Calculated properties

At the DFT-PBEsol level, Sr2RuNbO6 [P4/mmm] shows a volume of 12.5 Å³ per atom.

At the DFT (LDA) level, Pt2GeSi [P21] shows a volume of 15.3 Å³ per atom.

According to PET-MAD-S 1.6 (machine-learned potential), ScZn4 [I4/mmm] has a volume of 15.9 Å³ per atom.

According to DFT (LDA), ordered In0.5Al0.5N [P3m1] (+1% uniaxial strain parallel to [0001]) has a volume of 12.6 Å³ per atom.

Measurements on CaTiO3 (I4/mcm) find a volume of 11.76 Å³/atom (298 K, diffraction). According to SevenNet-l3i5 (machine-learned potential), tetragonal CaTiO3 [I4/mcm] has a volume of 11.5 Å³ per atom.

When unstrained SiO2 (P6222) is measured, the volume is 13.23 Å³/atom (diffraction). At the non-SCC DFTB (tight binding) level, high quartz (silicon dioxide) (-4.5% uniaxial strain parallel to [1-100]) shows a volume of 12.8 Å³ per atom.

At the PET-MAD-S 1.6+D3(BJ) (machine-learned potential) level, ordered BiSbSe1.5Te1.5 [Cm] (+3% equibiaxial strain in (001)) shows a volume of 31.9 Å³ per atom.

According to PET-OMat-S+D3(BJ) (machine-learned potential), MoSTe [R3m] (+2% uniaxial strain parallel to [1-100]) has a volume of 20.3 Å³ per atom.

According to DFT (LDA), ordered Zr0.75Ti0.25O2 [Pmm2] has a volume of 10.5 Å³ per atom.

According to PBE+U, NiCrF5 [C2/c] has a volume of 12.5 Å³ per atom.

At the PBE+U level, Rb2VF7 [Pmmn] shows a volume of 18.4 Å³ per atom.

According to MACE-MPA-0 (machine-learned potential), HfWO5 [C2] (+3.6% equibiaxial strain in (100)) has a volume of 13.3 Å³ per atom.

According to DFT-PBEsol, InAlSb2 [R3m] has a volume of 31.9 Å³ per atom.

According to DFT (LDA), K5NaSe3 [P-62m] has a volume of 33.2 Å³ per atom.

At the DFT-PBEsol level, In3AlN3Sb [Pmm2] shows a volume of 17.8 Å³ per atom.

Measurements on unstrained LiAu3 (Pm-3m) find a volume of 15.68 Å³/atom (diffraction). According to PET-MAD-S 1.6 (machine-learned potential), LiAu3 [I4/mmm] (+0.75% equibiaxial strain in (001)) has a volume of 16.7 Å³ per atom.

As measured, LaAgOS (P4/nmm) has a volume of 18.74 Å³/atom (diffraction). At the DFT-PBE level, lanthanum silver oxysulfide [P4/nmm] shows a volume of 19.0 Å³ per atom.

According to DFT-PBEsol, Ga2PAs [Cm] (-1.6% uniaxial strain along [001]) has a volume of 21.2 Å³ per atom.

In experiments on unstrained TaV2 (Fd-3m), the volume is 15.29 Å³/atom (diffraction). At the r²SCAN+D3(BJ)+SOC level, C15 TaV2 [Fd-3m] (-1% uniaxial strain along [001]) shows a volume of 14.6 Å³ per atom.

According to DFT (LDA), ordered PbZr0.5Ti0.5O3 [P4mm] (+2.4% equibiaxial strain in (001)) has a volume of 13.3 Å³ per atom.

In the lab, YNbO4 (C2/c) shows a volume of 12.36 Å³/atom (diffraction). According to MACE-MPA-0 (machine-learned potential), yttrium orthoniobate [P2/c] (initially P2/c) has a volume of 12.7 Å³ per atom.

At the DFT (r2SCAN) level, PtCu [P3m1] (+1.5% equibiaxial strain in (0001)) shows a volume of 13.9 Å³ per atom.

According to PET-OMat-S (machine-learned potential), Hf2Ti3B2C3 [Cm] has a volume of 11.8 Å³ per atom.

When unstrained SiC (P3m1) is measured, the volume is 10.34 Å³/atom (diffraction). At the GFN1-xTB (tight binding) level, 10H-carborundum [P3m1] (+1% uniaxial strain parallel to [0001]) shows a volume of 11.4 Å³ per atom.